GeSiW (No. 12), Sb at the Ge position (Sb_Ge), 1 in every 12 substituted by SevenNet-l3i5 (machine-learned potential) → energy of substitution 1.4 eV
O₈SiSnTi₂ (No. 119) by PBEsol → cell volume per atom 11 Å³ per atom
B1 zirconium nitride by PBEsol+D3(BJ)-ATM → density of electronic states g(E) within roughly 0.4 eV on either side of the Fermi level 0.306 states/eV per atom
Ba₄Se₃Te (No. 221) by PBEsol → E_f -1.9 eV per atom
LiAgF4 (P21/c), (001) surface, 4.0 Å film by r²SCAN+SOC (remark: doubtful: it includes the strain energy of another functional's geometry) → surface energy 0.3 J/m2
CoCu₃ (No. 15) by PBE → magnetic moment 0.4 μ_B/atom
WMoS2Se2 (P3m1) by HSE06@PBE → calculated largest energy gap near the Fermi level 1.219 eV, calculated electronic gap between occupied and empty levels 1.219 eV; vs expt.: WMoS2Se2 (alloy, P63/mmc): optical gap 1.74 eV (nanostructure, UV-Vis absorbance)
PdSi (P4/nmm) by PW91 → density of electronic states g(E) within roughly 0.2 eV on either side of the Fermi level 0.252 states/eV per atom, ⟨v_F⟩ 7.105 10⁵ m/s
CdO₄Zn₃ (No. 156), N at the O position (N_O) (site 1 of 4), doped with 6.25% nitrogen by PBE+U (remark: doubtful: the moment doesn't fit the electron count, so bands are partly filled on this k-mesh) → net magnetic moment of the simulation cell (spin only) 0.834 Bohr magnetons, maximum site-projected spin moment 0.305 Bohr magnetons
1T-HfSe2 (P-3m1), sheet, 2 layers by rev-vdW-DF2 → electron affinity (EA) 5.2 eV
PbFCl-type BaClF, O at the F position (O_F), doped with 25% oxygen by r²SCAN → a-axis lattice constant 4.461 Å, c 7.115 Å, avg. dopant–NN distance (4 neighbors) 2.677 Å, volume change per atom 1.154 %
3R-indium monoselenide, nanosheet, 3 ML by LDA → ionization energy 5.5 eV
zincblende titanium carbide (No. 216), N at the C position (N_C), doped with 25% nitrogen by SCAN (remark: doubtful) → net magnetic moment of the simulation cell (spin only) 0.000 Bohr magnetons, maximum site-projected spin moment 0.000 Bohr magnetons
FeNiB2 (Pmn21), (010) surface, 15.3 Å film by LDA → density of electronic states g(E) within roughly 0.2 eV on either side of the Fermi level 0.590 states/eV per atom
SSeW (No. 160), nanosheet, layer number N = 1 by HSE06@PBE (remark: doubtful) → ionization energy 5.2 eV
In3AlN4 (R3m), neutral Al-on-In antisite (site 3 of 3), 32-atom cell, from the pure elements by PBE+D3(BJ) (remark: doubtful: it includes the strain energy of another functional's geometry) → energy of formation -2.6 eV
InGa3TeSe3 (P3m1), Cd substituting for In, 1 in 4 by HSE06 (remark: doubtful) → net magnetic moment of the simulation cell (spin only) 0.000 Bohr magnetons, maximum site-projected spin moment 0.000 Bohr magnetons
Cd₄HgTe₈Zn₃ (No. 5) by PBEsol+D3(BJ) (remark: doubtful: it includes the strain energy of another functional's geometry) → E_f -0.2 eV per atom
Hg2PBr (R3m) by PBE+D3 → density of electronic states g(E) within roughly 0.2 eV on either side of the Fermi level 0.119 states/eV per atom
HfO₁₄SnTi₂Y₄ (No. 12) by PBEsol → cell volume per atom 12 Å³ per atom
Al5P3As2 (R3m), (11-20) surface, 4.0 Å film by HSE06 → electron affinity (EA) 3.5 eV
Cd₅SeTe₄ (No. 160) by SevenNet-l3i5 (machine-learned potential) → cell volume per atom 35 Å³ per atom
Ge₇SiSn₄ (No. 156), neutral vacancy on the Sn sublattice (V_Sn) (site 3 of 4), pure-element reservoirs, 36-atom supercell by PET-OMAD-S (machine-learned potential) → energy of formation 2.0 eV
O₆PbSnSrTi (No. 99) by MACE-MPA-0 (machine-learned potential) → cell volume per atom 13 Å³ per atom
AlAs₂Ga₂Sb (No. 119), (100) surface, 6.3 Å thick by PBE+D3(BJ) → electron affinity (EA) 4.7 eV
TaNi3 (Pmmn), (100) surface, 8.5 Å film by r²SCAN (remark: doubtful: it includes the strain energy of another functional's geometry) → surface energy 2.5 J/m2
Ga₃SSe₂ (No. 8), nanosheet, 2 ML by PBE → ionization energy 5.6 eV
MnFeNi (P3m1), (11-20) surface, 6.1 Å film by r²SCAN (remark: doubtful: it includes the strain energy of another functional's geometry) → surface energy 3.1 J/m2
Ga₂In₂SSeTe₂, nanosheet by PBE (remark: doubtful: the cell and its end members may not have kept one structure) → enthalpy of mixing from the two-dimensional end members InGaSeTe and InGaSTe of the same structure type -0.617 meV/atom
NbO₅Ta (No. 31), (100) surface, 7.7 Å thick by CHGNet 0.3.0 (machine-learned potential) → surface energy 0.5 J/m2
MoS₂Te₂Ti (No. 156), neutral Mo on the Te site (Mo_Te) (next to 3 Mo), supercell size: 24 atoms by rev-vdW-DF2 → average nearest-neighbor outward relaxation at the defect site -0.156 Å, greatest distance moved by any host atom 0.162 Å
CuMgSb₂Sr (No. 156), (112̄0) surface, 6.7 Å thick by PBEsol → electron work function 3.5 eV